{"compound": "Lu2O2S (lutetium oxysulfide)", "space_group": "P-3m1", "system": "lattice fixed to that of Sc2O2S", "method": "DD-RSH-CAM", "calculated electronic band gap [eV]": 5.1, "expt.": "Lu2O2S (P-3m1): optical gap 4.48 eV (at an unstated temperature, by diffuse reflectance, on a powder)"}